Computed values

ordered Zr0.2Ti0.8Se2 in P-3m1, #164 by rev-vdW-DF2 -> electronic density of states near the Fermi level (within about 0.4 eV) 0.384 states/eV per atom
Bi2In9Sn in P4/mmm, #123, under biaxial strain of -1% in the (001) plane by LDA -> electronic density of states near the Fermi level (within about 0.4 eV) 0.502 states/eV per atom
ordered TlGaSe0.25S0.25Te1.5 in Pm, #6 by r²SCAN -> electronic density of states near the Fermi level (within about 0.4 eV) 0.289 states/eV per atom
Ni5AgIn9 in P31m by WC -> electronic density of states near the Fermi level (within about 0.4 eV) 0.315 states/eV per atom
BiF9Ni2 in P321, #150 by GGA-PBEsol -> electronic density of states near the Fermi level (within about 0.4 eV) 0.274 states/eV per atom, spin polarization near EF 35.36 %, maximum spin magnetic moment on a single atom 0.823 μ_B
AuCu2Pd6Sn3 in Pmmm, #47, -2.25% (010) biaxial strain, out-of-plane dimension fixed by GGA-PBEsol -> electronic density of states near the Fermi level (within about 0.4 eV) 0.425 states/eV per atom, energy relative to the unstrained structure 18.61 meV atom⁻¹, average in-plane stress (tensile positive) -9.139 GPa
NiGaSi2O6 in R3, R3 order with 100% unlike pairs by vdW-DF2 -> electronic density of states near the Fermi level (within about 0.4 eV) 0.301 states/eV per atom, spin polarization near EF -90.71 %, maximum spin magnetic moment on a single atom 1.018 μ_B
BiP2Sc3 in P6_3/mmc, #194, under uniaxial strain of -4.5% in the [0001] direction by TM (remark: doubtful: the average over energy may be far from the value at the Fermi level itself, and can even change the other way) -> electronic density of states near the Fermi level (within about 0.4 eV) 0.363 states/eV per atom
Ge4Ir in P3_121, #152 by rMS-RPBEl -> electronic density of states near the Fermi level (within about 0.4 eV) 0.229 states/eV per atom
La3InN2 in P63/mmc, on the lattice of Y3InN2 by optPBE-vdW -> electronic density of states near the Fermi level (within about 0.4 eV) 0.660 states/eV per atom
Sc2Ti2Ni7Pd5 in I-42m, -1.5% biaxial strain in the (001) plane by GGA-PBEsol -> electronic density of states near the Fermi level (within about 0.4 eV) 0.730 states/eV per atom, energy relative to the unstrained structure 4.945 meV atom⁻¹, average in-plane stress (tensile positive) -4.027 GPa
HfSe5Te3W3 in P3m1, #156 by r²SCAN+rVV10 -> electronic density of states near the Fermi level (within about 0.4 eV) 0.447 states/eV per atom
LTO La2NiO4, at 5 GPa by GGA-PBEsol -> electronic density of states near the Fermi level (within about 0.4 eV) 0.259 states/eV per atom, spin polarization near EF -40.37 %, maximum spin magnetic moment on a single atom 0.411 μ_B [observed: La2NiO4 (Cmce) at ambient pressure: ordered moment = 1.7 μB (for Ni, roughly, by neutron diffraction)]
LuSe5 in Cmcm, #63, at 4.5 GPa by rev-vdW-DF2 -> electronic density of states near the Fermi level (within about 0.4 eV) 0.423 states/eV per atom
Pt7V6 in R-3m, #166 by OFR2 (remark: doubtful) -> electronic density of states near the Fermi level (within about 0.4 eV) 0.948 states/eV per atom, spin polarization near EF 21.23 %, maximum spin magnetic moment on a single atom 2.101 μ_B
Co3Cu5Pt4 in P3m1, #156, under uniaxial strain of +0.75% in the [11-20] direction by GGA-PBEsol -> electronic density of states near the Fermi level (within about 0.4 eV) 0.755 states/eV per atom, spin polarization near EF -33.15 %, maximum spin magnetic moment on a single atom 1.836 μ_B, energy relative to the unstrained structure 0.636 meV atom⁻¹, uniaxial stress σ (positive in tension) 2.061 GPa
C2GeSc3 in P6_3/mmc, #194, under biaxial strain of -1.5% in the (11-20) plane by r²SCAN -> electronic density of states near the Fermi level (within about 0.4 eV) 0.581 states/eV per atom, energy relative to the unstrained structure 3.007 meV atom⁻¹, average in-plane stress (tensile positive) -2.398 GPa
HfNb3Pt8 in Immm, #71 by TM -> electronic density of states near the Fermi level (within about 0.4 eV) 0.409 states/eV per atom
FePt3Ni12 in P4/mmm, at 4 GPa by GGA-PBEsol -> electronic density of states near the Fermi level (within about 0.4 eV) 1.345 states/eV per atom, spin polarization near EF -46.92 %, maximum spin magnetic moment on a single atom 2.800 μ_B
AlMgZr6 in Cmmm, #65, Cmmm-type ordering by r²SCAN -> electronic density of states near the Fermi level (within about 0.4 eV) 0.838 states/eV per atom, ΔE vs. P4/mmm order -4.314 meV atom⁻¹
Au8In2PbSb4Sn in Cmmm, #65 by HSE -> electronic density of states near the Fermi level (within about 0.4 eV) 0.379 states/eV per atom
ordered Fe2CoSi0.25Ge0.75 in P-43m, #215 by GGA-PBEsol -> electronic density of states near the Fermi level (within about 0.4 eV) 0.629 states/eV per atom, spin polarization near EF 2.42 %, Voigt–Reuss–Hill shear modulus 91.11 GPa, Hill-averaged Young's modulus 241.7 GPa, single-crystal elastic constant C11 293.8 GPa, single-crystal elastic constant C12 201.3 GPa
HfMo2TiO8 in P2/m by LDA -> electronic density of states near the Fermi level (within about 0.4 eV) 0.520 states/eV per atom, spin polarization near EF 55.49 %, maximum spin magnetic moment on a single atom 1.456 μ_B
MoNb2S8Ta in P-6m2, #187 by LDA -> electronic density of states near the Fermi level (within about 0.4 eV) 0.538 states/eV per atom
C8CrTa4WZr2 in P-1, #2, under biaxial strain of +3% in the (001) plane by vdW-DF-C09 -> electronic density of states near the Fermi level (within about 0.4 eV) 0.370 states/eV per atom, spin polarization near EF 4.57 %, maximum spin magnetic moment on a single atom 2.117 μ_B
Ag2GeS3 in Imm2 by GGA-PBEsol -> electronic density of states near the Fermi level (within about 0.4 eV) 0.137 states/eV per atom
CrFeTa2 in Fm-3m, #225 by PBEsol+SOC -> electronic density of states near the Fermi level (within about 0.4 eV) 0.699 states/eV per atom
Al3Nb2Ni in P6_3/mmc, #194, +2.4% (10-10) biaxial strain, out-of-plane dimension fixed by AM05 -> electronic density of states near the Fermi level (within about 0.4 eV) 0.549 states/eV per atom
CoNiSe8V4 in P-1, #2, at 15 GPa by MS-B86bl -> electronic density of states near the Fermi level (within about 0.4 eV) 0.582 states/eV per atom
RhTiV in P2/c, #13, at 10 GPa by GGA-PBEsol -> electronic density of states near the Fermi level (within about 0.4 eV) 0.981 states/eV per atom
Al4Co5Nb2Ni in I4/mmm, #139 by OFR2 -> electronic density of states near the Fermi level (within about 0.4 eV) 0.558 states/eV per atom
Sr2Mg2ZnAu3Al4 in Cm by r²SCAN (remark: doubtful) -> electronic density of states near the Fermi level (within about 0.4 eV) 0.332 states/eV per atom